First-principles data

Fe<sub>3</sub>Co<sub>2</sub>Mn (P-3m1, #164), +2% isotropic strain within the (10-10) plane by GGA-PBEsol → density of states within about 0.2 eV of the Fermi level 0.950 states/eV per atom, spin polarisation near the Fermi level 32.71 %, largest spin moment on one atom 2.666 μB, energy relative to the unstrained cell 10.01 meV/atom, mean in-plane stress, positive in tension 7.012 GPa
Ru<sub>3</sub>Cu<sub>3</sub>Al<sub>2</sub> (R-3m, #166) by GGA-PBEsol → density of states within about 0.2 eV of the Fermi level 0.717 states/eV per atom
WC-type MoN by optB88-vdW → density of states within about 0.2 eV of the Fermi level 0.577 states/eV per atom, mean Fermi velocity 5.983 10⁵ m/s
VNI, sheet, on the lattice of TaNI by GGA-PBEsol → density of states within about 0.2 eV of the Fermi level 0.937 states/eV per atom
Cu<sub>3</sub>Bi<sub>3</sub>Sn<sub>2</sub> (P4mm, #99) by r2SCAN+rVV10 → density of states within about 0.2 eV of the Fermi level 0.457 states/eV per atom
ordered TiTa<sub>0.5</sub>Nb<sub>0.5</sub>N<sub>2</sub> (P2/m, #10), sheared by +2.4% between the [001] and [010] axes by GGA-PBE → density of states within about 0.2 eV of the Fermi level 0.445 states/eV per atom, energy relative to the unstrained cell 2.904 meV/atom, shear stress 3.856 GPa
Ga5NSb4 (P4/mmm) by LDA (remark: doubtful) → density of states within about 0.2 eV of the Fermi level 0.412 states/eV per atom
LiPtInGa (F-43m, #216), in the unit cell of LiPtAgGa by TPSS → density of states within about 0.2 eV of the Fermi level 0.237 states/eV per atom, mean Fermi velocity 10.61 10⁵ m/s
ordered W<sub>0.5</sub>Mo<sub>0.5</sub>N (P-3m1, #164), +1% isotropic strain within the (0001) plane by GGA-PBEsol → density of states within about 0.2 eV of the Fermi level 0.431 states/eV per atom, mean Fermi velocity 7.385 10⁵ m/s, energy relative to the unstrained cell 4.156 meV/atom, mean in-plane stress, positive in tension 6.696 GPa
CoNiSi<sub>2</sub> (Pmn2<sub>1</sub>, #31), -1% isotropic strain within the (001) plane by GGA-PBE → density of states within about 0.2 eV of the Fermi level 0.337 states/eV per atom
Pb<sub>2</sub>TaSnO<sub>6</sub> (P4/mmm, #123) by GGA-PBE → density of states within about 0.2 eV of the Fermi level 0.289 states/eV per atom
CdTe (I-4m2, #119) by GGA-PBE → density of states within about 0.2 eV of the Fermi level 0.349 states/eV per atom, mean Fermi velocity 10.50 10⁵ m/s
BaSi<sub>2</sub> (R-3m, #166), in the unit cell of CaSi<sub>2</sub> by GGA-PBEsol (remark: doubtful: the cells may differ in a second way, such as a distortion that only some of them made, so their differences needn't come from the stated change) → density of states within about 0.2 eV of the Fermi level 0.245 states/eV per atom
TiNbRu<sub>4</sub>Al<sub>2</sub> (P4/mmm, #123) by r²SCAN → density of states within about 0.2 eV of the Fermi level 0.610 states/eV per atom
Cu<sub>6</sub>GaSi (Pmm2, #25) by PBEsol+D3(BJ) → density of states within about 0.2 eV of the Fermi level 0.271 states/eV per atom
CuPdNiIn (F-43m) by PW91 → density of states within about 0.2 eV of the Fermi level 0.536 states/eV per atom, mean Fermi velocity 6.022 10⁵ m/s
MnCoPdNi (Pmm2, #25) by r²SCAN → density of states within about 0.2 eV of the Fermi level 0.496 states/eV per atom, mean Fermi velocity 4.533 10⁵ m/s, spin polarisation near the Fermi level -45.03 %, largest spin moment on one atom 3.730 μB
MnCo<sub>3</sub> (P-6m2, #187) by LDA → density of states within about 0.2 eV of the Fermi level 1.384 states/eV per atom, mean Fermi velocity 2.680 10⁵ m/s, spin polarisation near the Fermi level 8.21 %, largest spin moment on one atom 1.108 μB [expt.: Co0.75Mn0.25 (alloy, Fm-3m): ordered moment 0.6 μB (for Co, average moment)]
Ta<sub>2</sub>Nb<sub>2</sub>WSi<sub>5</sub> (R-3m, #166) by PW91 → density of states within about 0.2 eV of the Fermi level 0.626 states/eV per atom
ZrSSe (P6<sub>3</sub>mc, #186), pressure: 1 GPa by LDA → density of states within about 0.2 eV of the Fermi level 0.284 states/eV per atom
Mn3AuZn2 (Cmmm), +0.8% uniaxial strain along [001] by WC → density of states within about 0.2 eV of the Fermi level 0.863 states/eV per atom, spin polarisation near the Fermi level -55.52 %, largest spin moment on one atom 3.248 μB
hcp Ti by GGA-PBEsol → density of states within about 0.2 eV of the Fermi level 1.067 states/eV per atom, mean Fermi velocity 2.748 10⁵ m/s, Drude plasma energy (mean over directions) 3.931 eV, Drude plasma energy (in the basal plane) 3.903 eV, Drude plasma energy (along c) 3.985 eV, resistivity times mean free path, ρλ (mean over directions) 11.40 10⁻¹⁶ Ω m² [expt.: plasma energy 2.52 eV (Drude fit by eye to infrared optical constants)]
CrMnTe<sub>2</sub> (R3m, #160) by BLYP → density of states within about 0.2 eV of the Fermi level 0.513 states/eV per atom, mean Fermi velocity 3.384 10⁵ m/s, largest spin moment on one atom 4.659 μB
Hf<sub>4</sub>CN<sub>2</sub> (I-4m2, #119), -0.75% uniaxial strain parallel to [110] by GGA-PBE → density of states within about 0.2 eV of the Fermi level 0.573 states/eV per atom, energy relative to the unstrained cell 0.642 meV/atom, uniaxial stress, positive in tension -1.978 GPa